{"compound": "trigonal CsNiW2O8 (cesium nickel tungsten oxide)", "space_group": "P-3m1", "method": "r²SCAN", "largest spin moment on one atom [μB]": 1.990}
{"compound": "L12 TaRh3", "space_group": "Pm-3m", "method": "r²SCAN", "remark": "doubtful: it includes the strain energy of another functional's geometry", "formation energy [eV per atom]": -0.63}
{"compound": "rhombohedral In2GaAl2As5 (indium gallium aluminum arsenide)", "space_group": "R3m", "method": "PET-MAD-S 1.6 (machine-learned potential)", "bulk modulus [GPa]": 62}
{"compound": "monoclinic ordered Si0.5Ge0.5", "space_group": "P2_1/m", "system": "+2% biaxial strain in the (001) plane, other dimensions held", "method": "GGA-PBEsol", "hole mass (harmonic mean over directions) [m_e]": 0.127, "energy relative to the unstrained cell [meV/atom]": 10.37, "mean in-plane stress, positive in tension [GPa]": 3.734}
{"compound": "DyPtBi", "space_group": "F-43m", "system": "-1% biaxial strain in the (001) plane", "method": "GGA-PBE", "density [g/cm³]": 12.18, "mean distance to the nearest neighbour [Å]": 2.928, "shortest distance from Dy to its first shell of neighbours [Å]": 2.928, "longest distance from Dy to its first shell of neighbours [Å]": 2.928}
{"compound": "tetragonal KLaZr2O6 (potassium lanthanum zirconium oxide)", "space_group": "I-42m", "system": "+3% biaxial strain in the (100) plane", "method": "GGA-PBEsol", "volume [Å³ per atom]": 14.1}
{"compound": "rhombohedral lead metatantalate", "space_group": "R3", "method": "MACE-MPA-0 (machine-learned potential)", "formation energy [eV per atom]": -2.72}
{"compound": "rhombohedral SnSiPAs", "space_group": "R3m", "method": "rev-vdW-DF2", "formation energy [eV per atom]": 0.07}
{"compound": "monoclinic In2YAl3N6 (indium yttrium aluminum nitride)", "space_group": "Cm", "method": "GGA-PBEsol", "hole mass (harmonic mean over directions) [m_e]": 1.348}
{"compound": "cubic vanadium dioxide", "space_group": "Pa-3", "system": "at 8 GPa", "experiment": "VO2 (P21/c) at ambient pressure: volume = 9.79 Å³/atom (diffraction)", "method": "GGA-PBE", "volume [Å³ per atom]": 9.0}
{"compound": "double perovskite LiSr2ReO6", "space_group": "Fm-3m", "system": "+1% uniaxial strain along [111]", "method": "r2SCAN+SOC", "energy relative to the unstrained cell [meV/atom]": 0.664, "uniaxial stress, positive in tension [GPa]": 1.761}
{"compound": "cubic InB3N4", "space_group": "P-43m", "method": "GFN1-xTB (tight binding)", "bulk modulus [GPa]": 249}
{"compound": "monoclinic Sn2GeSiO8", "space_group": "C2", "system": "-1.5% uniaxial strain along [100]", "method": "RPBE", "energy relative to the unstrained cell [meV/atom]": 0.213, "uniaxial stress, positive in tension [GPa]": -0.249}
{"compound": "rhombohedral ordered Mg0.5Zn0.5O", "space_group": "R3m", "system": "-4.5% biaxial strain in the (0001) plane, other dimensions held", "method": "PET-MAD-S 1.6+D3(BJ) (machine-learned potential)", "energy relative to the unstrained cell [meV/atom]": 52.07, "mean in-plane stress, positive in tension [GPa]": -17.29}
{"compound": "cubic ordered Nb0.5Ta0.5Mo", "space_group": "Fm-3m", "system": "-3% biaxial strain in the (001) plane, other dimensions held", "method": "SevenNet-0 (machine-learned potential)", "energy relative to the unstrained cell [meV/atom]": 50.15, "mean in-plane stress, positive in tension [GPa]": -16.94}
{"compound": "orthorhombic TaWC2 (tantalum tungsten carbide)", "space_group": "Pmm2", "method": "MACE-MPA-0 (machine-learned potential)", "formation energy [eV per atom]": -0.22}
{"compound": "Bi3InS3Se3", "space_group": "R3m", "system": "+2% biaxial strain in the (001) plane", "method": "PBE+D3(BJ)", "lattice constant c [Å]": 54.10, "density [g/cm³]": 6.749, "mean distance to the nearest neighbour [Å]": 2.805, "shortest distance from Bi to its first shell of neighbours [Å]": 2.750, "longest distance from Bi to its first shell of neighbours [Å]": 3.077, "strain normal to the (001) plane [%]": -2.252}
{"compound": "orthorhombic YScAlN3 (yttrium scandium aluminum nitride)", "space_group": "Imm2", "system": "at 4 GPa", "method": "SCAN", "hole mass (harmonic mean over directions) [m_e]": 0.433}
{"compound": "orthorhombic NbZr3Se8 (niobium zirconium selenide)", "space_group": "Pmm2", "method": "GFN1-xTB (tight binding)", "remark": "doubtful: it relaxed to a cell whose proportions differ from the given one's by over 8%", "density of states within about 0.4 eV of the Fermi level [states/eV per atom]": 0.966}
{"compound": "orthorhombic Ti2ZnSn intermetallic", "space_group": "Pmmm", "system": "at 1.5 GPa", "method": "PET-OMat-S (machine-learned potential)", "lowest optical phonon at the zone centre (negative if imaginary) [cm⁻¹]": 109.2}
{"compound": "rhombohedral In4GaN3As2", "space_group": "R3m", "system": "at 20 GPa", "method": "GGA-PBE", "density [g/cm³]": 7.521, "mean distance to the nearest neighbour [Å]": 2.186, "shortest distance from In to its first shell of neighbours [Å]": 2.059, "longest distance from In to its first shell of neighbours [Å]": 2.858, "change in volume [%]": -19.91}
{"compound": "CsCl-type MgY", "method": "optB88-vdW", "density of states within about 0.2 eV of the Fermi level [states/eV per atom]": 1.284, "mean Fermi velocity [10⁵ m/s]": 3.111}
{"compound": "rhombohedral yttrium orthoaluminate", "space_group": "R-3", "method": "GGA-PBE", "hole mass (harmonic mean over directions) [m_e]": 1.637}
{"compound": "trigonal Ga5AlP6 (gallium aluminum phosphide)", "space_group": "P3m1", "system": "-0.5% uniaxial strain along [1-100]", "method": "MACE-MPA-0 (machine-learned potential)", "volume [Å³ per atom]": 20.9}